Calculated properties

Task: estimate the HSE06 result for Mg2GaAl3O8 (space group R3m) (biaxially strained by -2.4% in the (10-10) plane).
Answer: electron effective mass m* 0.37 m_e

In the lab, Al2Cu (I4/mcm) shows a formation enthalpy of -9.75 kcal/mol (298 K).
Q: What does r²SCAN give for Al2Cu (space group I4/mmm)?
A: The ΔE_f is -0.09 eV/atom.

Q: What does LDA give for KZnInCl6 (space group P312)?
A: The calculated energy gap is 3.50 eV.

Q: What does PET-OMat-S (machine-learned potential) give for V5NiSi2 (space group P-4m2)?
A: The wavenumber of the lowest-lying optical phonon at the Brillouin zone centre (negative if imaginary) is 137.4 1/cm.

Q: What does PET-OMat-S (machine-learned potential) give for Sr2Ni4Si3 (space group I-4m2)?
A: The second-order elastic constant C44 is 39.75 GPa, the ν_H is 0.316, the aggregate compressional wave velocity V_P is 5.111 km s⁻¹, the transverse acoustic velocity v_T in polycrystalline form is 2.649 km s⁻¹ and the Debye temperature (elastic) is 338.5 K.

Task: estimate the HSE06 result for Zr2MnZn (space group P4/mmm) (under 7.5 GPa pressure).
Answer: mean atomic volume 16.4 A^3/atom

Q: What does r²SCAN give for Co2Ni2Cu3 (space group Imm2) (ε_[001] = -1.5%, uniaxial)?
A: The DOS within ~0.2 eV of E_F is 0.725 states/eV per atom, the spin polarisation near the Fermi level is -59.67 %, the maximum site-projected spin moment is 2.002 μ_B, the E_strain is 1.987 meV/atom and the uniaxial stress σ (positive in tension) is -4.089 GPa.

In the lab, TaTe2 (C2/m) shows a volume of 26.32 Å³/atom (diffraction).
Q: What does rVV10 give for 1T-TaTe2 (space group P-3m1)?
A: The mean atomic volume is 28.2 A^3/atom.

Q: What does SCAN+rVV10 give for La4Zn3 (space group R-3)?
A: The DOS within ~0.4 eV of E_F is 1.048 states/eV per atom.

Q: What does r²SCAN give for BaCaMnO4 (space group I4mm) (ε_[001] = +0.5%, uniaxial) (remark: doubtful)?
A: The electron effective mass m* is 0.41 m_e.

Q: What does PBEsol+DMFT give for CoPt2Ni5 (space group I4/mmm) (-1.5% uniaxial strain along [001])?
A: The largest persistent d-electron local moment in the paramagnet is 1.589 μ_B and the largest instantaneous d-electron local moment is 1.860 μ_B.

Task: estimate the r²SCAN result for Al5P2AsSb2 (space group Imm2) (under 1.5 GPa pressure).
Answer: reciprocal of the direction-averaged inverse hole effective mass 0.273 m_e